According to r2SCAN+rVV10, Ba₂MnZrSe₅ (Cmc2₁) has a volume per atom of 28.1 Å^3/atom.
According to r2SCAN+rVV10, RbTlPdCl₄ (Pmmm) has a volume per atom of 30.5 Å^3/atom.
At the r2SCAN level, Sc₆Ru₅ (Immm) shows a volume per atom of 17.7 Å^3/atom.
At the r2SCAN+rVV10 level, Tl3PaNp2S6 (C2/m) shows a volume per atom of 26.9 Å^3/atom.
According to r2SCAN, Y₇In₃N₂ (Cmmm) has a volume per atom of 23.2 Å^3/atom.
According to r2SCAN, Zr₂Pd₃Au₃ (R32) has a volume per atom of 17.5 Å^3/atom.
According to r2SCAN, GdB₄ (P4/mbm) has a volume per atom of 10.3 Å^3/atom.
According to r2SCAN, MgZrNiPt (F4̄3m) has a volume per atom of 16.2 Å^3/atom.
According to r2SCAN, LiAg₂AsO₄ (I4̄) has a volume per atom of 13.2 Å^3/atom.
At the r2SCAN level, PdTi2S4 (Fd-3m) shows a volume per atom of 18.4 Å^3/atom.
According to r2SCAN, Ca₄PdIn₃ (P4/mmm) has a volume per atom of 26.4 Å^3/atom.
According to r2SCAN+U, Sr2Cu(PO4)2 (C2/m) has a volume per atom of 14.2 Å^3/atom.
According to r2SCAN+rVV10, TcC₄H₆S₄ (C2/m) has a volume per atom of 12.9 Å^3/atom. In experiments on it, the volume is 14.07 Å³/atom (293 K, diffraction).
According to r2SCAN, LiYPd2Ge2 (P-3m1) has a volume per atom of 17.3 Å^3/atom.
According to r2SCAN+rVV10, MnTiSe4 (C2/m) has a volume per atom of 21.6 Å^3/atom.
At the r2SCAN level, ScHf4C3N2 (R-3m) shows a volume per atom of 12.1 Å^3/atom.
At the r2SCAN+U level, Ca3W2Si3O12 (Ia-3d) shows a volume per atom of 11.6 Å^3/atom.
According to r2SCAN+rVV10, Y6GaTe3Se2 (C2/m) has a volume per atom of 26.8 Å^3/atom.
According to r2SCAN+U, KVPO₄·H₂O (Pmn2₁) has a volume per atom of 11.2 Å^3/atom.
According to r2SCAN, Ta5NbRu6 (Immm) has a volume per atom of 15.7 Å^3/atom.
At the r2SCAN level, CaPd3Ge2 (P6/mmm) shows a volume per atom of 18.1 Å^3/atom.
At the r2SCAN+rVV10 level, BaLaCl₄ (C2/c) shows a volume per atom of 29.5 Å^3/atom.
According to r2SCAN+rVV10, GaAlSb₂ (I4̄2d) has a volume per atom of 28.8 Å^3/atom.
According to r2SCAN+U, MgMnGa2O6 (R3) has a volume per atom of 9.6 Å^3/atom.